crystal, symmetry, system, method, remark, highest-frequency Γ mode without LO–TO splitting [1/cm], experiment
Si2Ge3C, "Imm2, orthorhombic", -, r²SCAN, without LO-TO splitting, 651, -
MgYAu2Cd2, "P-3m1, trigonal", (0001) in-plane biaxial strain of +1%, GGA-PBEsol, without LO-TO splitting, 243, -
ordered HgGa0.5Al0.5, "C2/m, monoclinic", -, r²SCAN, without LO-TO splitting, 223, -
ordered In1.5Al0.5AsBi, "P3m1, trigonal", -, r²SCAN, without LO-TO splitting, 325, -
ordered In0.75Ga0.25Se0.75S0.25, "Cm, monoclinic", uniaxial strain ε = +1.5% along [001], rVV10, without LO-TO splitting, 261, -
YZn3Ru2, "Cmmm, orthorhombic", -, r²SCAN, without LO-TO splitting, 280, -
ordered Cd0.2Zn0.8S0.8Te0.2, "R3m, rhombohedral", -, GGA-PBEsol, without LO-TO splitting, 333, -
HfMo2N, "Cmmm, orthorhombic", -, GGA-PBEsol, without LO-TO splitting, 593, -
Pb2CdS3, Immm, -, r²SCAN, without LO-TO splitting, 235, -
Na2HgSiS4, I-42m, -, HSE, without LO-TO splitting, 534, -
NaNbS3, R-3, -, HSE, without LO-TO splitting, 420, -
Ca2RuIrGaSi, "Pmm2, orthorhombic", shear strain of +2.25% between the [010] and [100] directions, HSE, without LO-TO splitting, 369, -
PdNiF6, "R-3, rhombohedral", shear strain of +1.5% between the [0001] and [11-20] directions, GGA-PBEsol, without LO-TO splitting, 560, -
PtCo2Al, I-4m2, -, MACE-MPA-0 (machine-learned potential), without LO-TO splitting, 290, -
L12 NbRh3, -, (110) in-plane biaxial strain of +1.5%, HSE12, without LO-TO splitting, 245, -
Ba4Pt2ZnCuSb4, "Imm2, orthorhombic", uniaxial strain ε = -2% along [001], r²SCAN, without LO-TO splitting, 192, -
Ta3NbCN3, Pm, -, PET-OMAD-S (machine-learned potential), without LO-TO splitting, 673, -
Ni6AgSb, "P-6m2, hexagonal", using the Ni6InSb cell parameters, r²SCAN, without LO-TO splitting, 256, -
Nb2Ag, "I4/mcm, tetragonal", -, GGA-PBEsol, without LO-TO splitting, 294, -
Co2PtNiAlSi, "I212121, orthorhombic", (100) in-plane biaxial strain of -1%, PET-OMAD-S (machine-learned potential), without LO-TO splitting, 444, -
CaMgRh2C2, Fmmm, -, GGA-PBEsol, without LO-TO splitting, 878, -
CsCuC2, "P4/mmm, tetragonal", using the RbCuC2 cell parameters, HISS+SOC, without LO-TO splitting, 2099, "unstrained CsCuC2 (P42/mmc): highest zone-centre phonon 1945 cm⁻¹ (powder, Raman)"
HfMoS3Te, "P3m1, trigonal", -, r2SCAN+D3(BJ), "doubtful: the cells may be in different spin or electronic states, so their differences needn't come from the stated change; without LO-TO splitting", 435, -
Sb2SSeTe, "P21/m, monoclinic", -, PET-OMat-S+D3(BJ) (machine-learned potential), without LO-TO splitting, 245, -
Ge3S2Se, P4/mmm, -, GGA-PBEsol, without LO-TO splitting, 232, -
InGa5BAs7, "R3m, rhombohedral", uniaxial strain ε = -3% along [0001], PET-OMAD-S+D3(BJ) (machine-learned potential), without LO-TO splitting, 646, -
alpha-perfluoromethane, -, P = 4 GPa, HSE06+D3, without LO-TO splitting, 1356, -
HfWMo2S8, C2, -, rVV10, without LO-TO splitting, 380, -
Sr2Fe2OS2Cl2, "I4/mmm, tetragonal", -, MACE-MPA-0 (machine-learned potential), without LO-TO splitting, 285, -
PtAg2Cu, "Cmmm, orthorhombic", -, GGA-PBEsol, without LO-TO splitting, 232, -
ordered Hg0.4Zn0.6S, "R3m, rhombohedral", -, r²SCAN, without LO-TO splitting, 337, -
SrWF6, P312, -, PET-OMat-S (machine-learned potential), without LO-TO splitting, 580, -